| formula | space group | case | method | result | measured |
|---|---|---|---|---|---|
| RaCu$_{2}$O$_{2}$ | I4$_{1}$/amd | - | r²SCAN | modulus of rigidity 21 GPa; Young's modulus (Y) 57 GPa | - |
| Ho$_{5}$Tl$_{2}$Sb$_{2}$ | Cmce | - | GGA-PBEsol | E$_{form}$ -0.76 eV/atom | - |
| Pb3SnTe4 | P4/mmm | - | r2SCANh | calculated minimum direct band gap 0.85 eV; ρ 7.62 g/cm³; energy relative to competing phases 4 meV per atom | - |
| LaRhCd$_{3}$ | P2$_{1}$/m | - | r²SCAN | ρ 8.50 g/cm³; energy relative to competing phases 27 meV per atom; cohesive energy E$_{c}$ 2.96 eV/atom; N(E$_{F}$) 0.39 per eV per atom | - |
| cubic BAs | - | - | HSE | calculated electronic band gap 1.82 eV | band gap 1.82 eV (cubic (zinc blende), single crystal, 300 K, UV-visible absorption) |
| Sm$_{3}$GaO$_{6}$ | Cmc2$_{1}$ | - | r²SCAN | r2SCAN-BTE κ$_{l}$ ∥ a at room temperature 4.91 W/m·K; b-axis κ$_{l}$ at room temperature obtained by solving the BTE with the r²SCAN functional 4.19 W/m·K; κ$_{L}$,c(300 K) from DFT (r2SCAN) + phonon BTE 6.25 W/m·K; phonon mean free path at 50% cumulative lattice thermal conductivity at room temperature (BTE, r2SCAN) 66.4 nm; r2SCAN-BTE orientationally averaged lattice thermal conductivity at room temperature in the isotopically pure limit 5.17 W/m·K; r2SCAN BTE 4ph share of heat-carrying phonon scattering at room temperature 5.1 % | - |
| Mn(SeO$_{3}$)$_{2}$ | P2$_{1}$/c | - | r2SCAN+U | E$_{form}$ -1.21 eV/atom | - |
| warwickite-type MgGaO(BO$_{3}$) | - | - | r²SCAN | static ε$_{r}$ 9.6 | - |
| CsBeSbSe$_{3}$ | P2$_{1}$/c | - | HSE | calculated minimum direct band gap 2.85 eV | - |
| ZnSb2O4 | P42/mbc | - | phonons at Γ and the response to a field (r2SCAN) | DC dielectric constant specified in the AMSET settings 10.9; effective polar phonon frequency in energy units 45 meV | - |
| Ho3SnN | Pm-3m | wavelength: 633, thickness: 10 | GGA-PBEsol | ΔR between polarizations at 633 nm 0 points; CIELAB a* − b* 1.0 | - |
| chalcopyrite MgGeP$_{2}$ | - | start: r²SCAN, carriers: electrons | G₀W₀@r2SCAN | m$_{e}$* (G0W0, lightest direction) 0.35 mₑ; largest principal electron effective mass (G₀W₀) 0.44 mₑ; conduction-band density of states mass from G₀W₀ 0.40 mₑ; assured electron density-of-states effective mass (G0W0) 0.37 mₑ; electron complexity factor (G0W0) 1.1; assured Fermi surface complexity factor for electrons from G0W0 1 | - |
| InNb3O9 | P21 | - | Boltzmann equation in the hybrid HSE06 | relative coherence contribution to the lattice thermal conductivity at room temperature (BTE, HSE06) 51.03 %; lattice thermal conductivity anisotropy κ$_{max}$/κ$_{min}$ at room temperature (HSE06) 1.35; phonon thermal conductivity κ$_{ph}$ at room temperature in the direction of poorest heat conduction, calculated with HSE06 1.32 W/m·K; average frequency-normalised phonon broadening at room temperature at the HSE06 level 5.2 %; average lattice thermal conductivity at room temperature from the Boltzmann transport equation (HSE06) 1.62 W/m·K | - |
| Pd$_{6}$HgTe$_{2}$ | I-4m2 | - | anisotropic Eliashberg theory in r2SCAN | superconducting transition temperature from anisotropic Eliashberg theory with the r2SCAN functional 1.2 K | - |
| lapieite (CuNiSbS$_{3}$) | - | (1 0 1) face, treated as non-magnetic | r²SCAN | E$_{surf}$ 0.43 J m-2 | - |
| δ-GaSe | P63mc | - | HSE06 with spin-orbit coupling where it matters, averaged at 300 K, over all directions | average effective mass of holes with the HSE06 hybrid functional 0.38 mₑ | GaSe (P63mc): hole mass 1.17 m_e (film, 3 layers, in the basal plane, room-temperature ARPES) |